Calculated properties

RbGe2AsBr2 (P-6m2) by DFT-PBEsol => bulk modulus B 36 GPa
BN (P-6m2) by HSE06@PBE => calculated E_g^dir 5.801 eV; vs experimental value: BN (hexagonal (h-BN), P63/mmc): smallest direct gap = 6.4 eV (film, 300 K, photocurrent spectroscopy)
scheelite-type KTcO4 (I41/a), at 9 GPa by MACE-MPA-0 (machine-learned potential) (remark: without LO-TO splitting) => highest-frequency Γ mode without LO–TO splitting 930 cm⁻¹
Ta5AlC6 (Pmmm) by r2SCAN+rVV10 => calculated energy gap 0.0 eV
InB3N2P2 (P-6m2) by DFT (LDA) => density of electronic states g(E) within roughly 0.2 eV on either side of the Fermi level 0.064 states/eV per atom
CsInV2O7 (P2/c) by DFT-r2SCAN => largest local spin magnetic moment μ_spin 0.000 Bohr magnetons
NbPtTe4 (C2/m) by PBE+D3(BJ) => lattice parameter a 13.39 Å, b-axis lattice constant 3.796 Å, cell length c 6.970 Å, theoretical density 8.576 g/cm3, ⟨d_NN⟩ 2.734 Å, lattice angle β of the conventional cell 119.2 deg
GeSi3O8 (Immm), -0.75% biaxial strain in the (001) plane by HSE06@PBE => calculated E_g^dir 6.030 eV
Cs2KInI6 (Fm-3m), -2.4% biaxial strain in the (001) plane by DFT-PBEsol (remark: doubtful) => m_h* (harmonic average over directions) 0.993 m_e
SnMoSe3Te (P3m1) by vdW-DF-cx => cell volume per atom 24 Å³ per atom
Ga5AlN3Sb3 (Pm) by DFT-PBE => density of electronic states g(E) within roughly 0.4 eV on either side of the Fermi level 0.135 states/eV per atom
RbCoF3 (Pm-3m) by PET-OMat-S (machine-learned potential) => bulk modulus B 68 GPa; vs experimental value: bulk modulus = 80.13 GPa (perovskite (cubic), 295 K, adiabatic, ultrasonic pulse)
alpha-cristobalite SiO2 by DFT-PBE => theoretical density 2.176 g/cm3, ⟨d_NN⟩ 1.626 Å, lattice parameter a 5.083 Å, cell length c 7.097 Å, smallest separation between any silicon atom and another atom 1.626 Å; vs experimental value: density = 2.26 g/cm³ (cristobalite, X-ray density, phase in fly ash sintered at 1200 C, X-ray diffraction), a = 4.97, c = 6.92 Å (α cristobalite)
In3AlN4 (Cm) by PET-OMat-S (machine-learned potential) => heat of formation -0.3 eV per atom
alpha-quartz BeF2 (P3_121), +1.5% biaxial strain in the (0001) plane, other dimensions held by DFT-PBEsol (remark: without LO-TO splitting) => highest-frequency Γ mode without LO–TO splitting 852 cm⁻¹
CaTiO2I2 (P4mm), at 2 GPa by DFT (LDA) => cell volume per atom 19 Å³ per atom